DFT results

MoFePt2 (P4/mmm)
functional: DFT-r2SCAN
D(E) averaged from about 0.4 eV below to about 0.4 eV above EF: 0.585 states/eV per atom
spin polarisation near the Fermi level: -21.20 %
Hill-averaged shear modulus GH: 128.8 GPa
aggregate Young's modulus Y (VRH): 329.2 GPa
elastic constant C11: 509.3 GPa
elastic constant C12: 70.79 GPa

hcp copper
functional: DFT (LDA)
average volume per atom: 10.9 Å³/atom
experiment: Cu (Fm-3m): volume = 11.60 Å³/atom (diffraction)

BaGa3Si (I4mm)
functional: PET-MAD-S 1.6 (machine-learned potential)
ΔHf: -0.43 eV atom⁻¹

FeWP2 (P63/mmc)
functional: PET-OMat-S (machine-learned potential)
ΔHf: -0.45 eV atom⁻¹

La2NiCuAs2 (P-6m2)
functional: DFT-r2SCAN
bulk elastic modulus: 96 GPa

YNi2SiGe (P4/nmm), 1 + 1 superlattice
functional: DFT-PBEsol
D(E) averaged from about 0.4 eV below to about 0.4 eV above EF: 0.531 states/eV per atom
Hill-averaged shear modulus GH: 63.39 GPa
aggregate Young's modulus Y (VRH): 166.1 GPa
elastic constant C11: 238.4 GPa
elastic constant C12: 72.03 GPa
elastic constant C13: 118.8 GPa

MnCuCo4Sn2 (P4/mmm), 2 + 2 superlattice
functional: DFT-r2SCAN
remark: doubtful: it relaxed to a cell whose proportions differ from the given one's by over 8%
average volume per atom: 13.3 Å³/atom

3R-tungsten(IV) sulfide
functional: r2SCAN+D3(BJ)
ΔHf: -1.00 eV atom⁻¹
experiment: WS2 (P63/mmc): formation enthalpy = -259.41 kJ/mol (298 K)

MnFe (Pm-3m)
functional: OFR2
ΔHf: 0.08 eV atom⁻¹

TiNbPd4Al2 (P-6m2), 1 + 1 superlattice
functional: DFT (LDA)
remark: doubtful: it includes the strain energy of another functional's geometry
ΔHf: -0.61 eV atom⁻¹

AgAuAl2S4 (P3m1), 1 + 1 superlattice
functional: DFT-r2SCAN
remark: doubtful
directionally averaged hole effective mass (harmonic mean): 0.807 m_0

A15 Nb3Si (Pm-3n)
functional: DFT-PBEsol
theoretical energy band gap: 0.00 eV
experiment: band gap = 0 eV (a metal, no gap)

HfZrGa2Sn4 (Cmmm), 1 + 1 superlattice
functional: DFT-r2SCAN
average volume per atom: 21.5 Å³/atom

Ag3Sn (I4/mmm)
functional: mBEEF
theoretical energy band gap: 0.00 eV
experiment: Ag3Sn (Pmmn): band gap = 0 eV (a metal, no gap)

Cs2AuCuTeSe (Cm), 1 + 1 superlattice
functional: PET-OMat-S+D3(BJ) (machine-learned potential)
average volume per atom: 39.5 Å³/atom

TiW2Mn (P4/nmm)
functional: DFT-PBEsol
cell length a: 4.319 Å
cell length c: 6.124 Å
density: 13.68 g/cc
average nearest-neighbor distance: 2.618 Å
average distance from Mn to its 8 nearest neighbors: 2.604 Å

TiTaRe2Mo2 (Pm), 2 + 2 superlattice
functional: PET-OMAD-S (machine-learned potential)
average volume per atom: 16.2 Å³/atom

CsRb2Au3As2 (R-3m)
functional: DFT-r2SCAN
directionally averaged hole effective mass (harmonic mean): 0.621 m_0

NaCdInS3 (Cm)
functional: PET-OMat-S (machine-learned potential)
Hill-averaged shear modulus GH: 12.49 GPa
aggregate Young's modulus Y (VRH): 33.78 GPa
maximum phonon frequency at Γ (simulation cell): 323.3 cm-1
νH: 0.353
longitudinal sound speed in the polycrystalline material: 3.947 km/s
transverse sound velocity vt of the polycrystalline aggregate: 1.883 km/s

diindium monoxide (In2O), isolated sheet, two layers, turned 180°, In over a deeper In
functional: r2SCAN+D3(BJ)
remark: doubtful
binding energy per unit area between the two layers: 0.368 J m⁻²

Nd2CdHg (P4/mmm), 1 + 1 superlattice
functional: r2SCAN+SOC
remark: doubtful: differences from other cells or methods may come from unequal k-meshes, smearings or other settings
magnetic moment: 1.87 μB/atom

nickel(IV) oxide (NiO2), isolated sheet, two layers, turned 180°, O over O
functional: DFT (LDA)
electron affinity: 7.12 eV

NbSeSH (R3m), 1 + 1 superlattice
functional: r2SCAN+D3(BJ)
bulk elastic modulus: 58 GPa

MgZnO2 (P4/mmm), 1 + 1 superlattice
functional: DFT-HSE06
average volume per atom: 9.6 Å³/atom

BaMg2AuZn (I4mm)
functional: r2SCAN-L
D(E) averaged from about 0.4 eV below to about 0.4 eV above EF: 0.655 states/eV per atom

PdCuTe2Se2 (P2), 2 + 2 superlattice
functional: DFT-HSE06
average volume per atom: 21.8 Å³/atom

ZrNbMo2SiGe (P21), 2 + 2 superlattice
functional: DFT-PBEsol
ΔHf: -0.58 eV atom⁻¹

AuZn2 (Fm-3m)
functional: DFT-HSE06
theoretical energy band gap: 0.00 eV

Mg2Cd2CoCu3 (P4/mmm), 2 + 2 superlattice
functional: DFT-PBEsol
νH: 0.341
longitudinal sound speed in the polycrystalline material: 4.360 km/s
transverse sound velocity vt of the polycrystalline aggregate: 2.144 km/s
elastic Debye temperature θD: 291.5 K

SrLiCuO2 (P-4m2), 2 + 2 superlattice
functional: DFT-HSE06
average volume per atom: 14.3 Å³/atom

HfZrNi2Ge4 (P4mm)
functional: DFT-r2SCAN
ΔHf: -0.55 eV atom⁻¹

Nb2Ru4TiAl (P4/mmm), 2 + 2 superlattice
functional: TASK
theoretical energy band gap: 0.00 eV